Compound  Symmetry  System  measured  Theory  Remark  Room-temperature resistivity [μΩ-cm]
rhombohedral Y2PdTe  R-3m  -  -  r²SCAN  -  79
hexagonal Sc3RhIn3Si2  P-62m  -  -  r²SCAN  -  36
ZrGa2Ge  P4/mmm  -  -  GGA-PBEsol  -  29
MnP-type WP  Pnma  -1% uniaxial strain along [100]  unstrained WP (orthorhombic MnP-type (B31), Pnma): resistivity = 40 μΩ cm (single crystal, 295 K, four-probe resistivity)  r²SCAN  -  39
tetragonal Mg5InGa  P4/mmm  -  -  GGA-PBEsol  -  9
trigonal Ti6Sn2O  P-3m1  -  -  r²SCAN  doubtful  146
Hf2TaCN  R3m  on the lattice of Hf2ZrCN  -  GGA-PBEsol  -  44
rhombohedral CaPdGaGe  R3m  -  -  r²SCAN  -  32
hexagonal Hf2Zr3NbN6  P-62m  -  -  GGA-PBEsol  -  18
orthorhombic CaRh2B2  Fddd  -  -  r²SCAN  -  39
tetragonal CaLu2Ru  P4/mmm  -  -  GGA-PBEsol  -  13
cubic LaScGa2  Fm-3m  -  -  GGA-PBEsol  -  26
tetragonal ordered Hf1.5Ti0.5Pd  P4mm  -  -  r²SCAN  -  22
orthorhombic Ru5Pt3  Amm2  -  -  GGA-PBEsol  -  20
TaW3Mo4  Pmm2  -  -  GGA-PBEsol  -  19
ScNi5Al4  P4/mmm  -  -  r²SCAN  -  10
hexagonal BaNi3Cu2  P6/mmm  -  -  GGA-PBEsol  -  22
Ti2TaSn  Cmcm  -  -  GGA-PBEsol  -  60
BaPdSnSi2  I4mm  -  -  r²SCAN  -  20
monoclinic Ca2PdSn3  Cm  -  -  GGA-PBEsol  -  66
orthorhombic Ti2NbAl3  Cmmm  -  -  r²SCAN  -  20
tetragonal W2TaMo3  P4mm  -  -  r²SCAN  -  5
Pt4GaSn  P4/mmm  -  -  GGA-PBEsol  -  5
cubic Zr2C  Fd-3m  -  -  GGA-PBEsol  -  16